{"compound": "wurtzite InP", "space_group": "P63mc", "method": "DFT-PBEsol", "cell volume per atom [A^3/atom]": 25, "experimental value": "InP (F-43m): volume 25.03 Å³/atom (diffraction)"}
{"compound": "Hf5W", "space_group": "Cmmm", "method": "PET-MAD-S 1.6 (machine-learned potential)", "cell volume per atom [A^3/atom]": 21}
{"compound": "LiScTe2", "space_group": "Pnnm", "method": "PET-OMAD-S (machine-learned potential)", "cell volume per atom [A^3/atom]": 25}
{"compound": "V9Te2Se6", "space_group": "P1", "method": "MACE-MPA-0 (machine-learned potential)", "cell volume per atom [A^3/atom]": 18}
{"compound": "Co2PtNi2Al5", "space_group": "P4/mmm", "method": "r²SCAN+rVV10", "cell volume per atom [A^3/atom]": 12}
{"compound": "In3Ga2As4Sb", "space_group": "R3m", "method": "PET-OMat-S (machine-learned potential)", "cell volume per atom [A^3/atom]": 29}
{"compound": "Li3Ca2Sc3", "space_group": "Amm2", "method": "HSE12s", "cell volume per atom [A^3/atom]": 27}
{"compound": "ScPtPdIn", "space_group": "F-43m", "method": "DFT-r2SCAN", "cell volume per atom [A^3/atom]": 17}
{"compound": "Mg2ZnS2Se", "space_group": "Cmc21", "method": "vdW-DF2", "cell volume per atom [A^3/atom]": 25}
{"compound": "davemaoite (CaSiO3)", "space_group": "Pm-3m", "method": "DFT-PBEsol", "cell volume per atom [A^3/atom]": 9, "experimental value": "CaSiO3 (P-1): volume 13.23 Å³/atom (diffraction)"}
{"compound": "YLuO3", "space_group": "R-3", "method": "DFT-HSE06", "cell volume per atom [A^3/atom]": 14}
{"compound": "LaCoC", "space_group": "P21/c", "method": "r²SCAN+rVV10", "cell volume per atom [A^3/atom]": 15}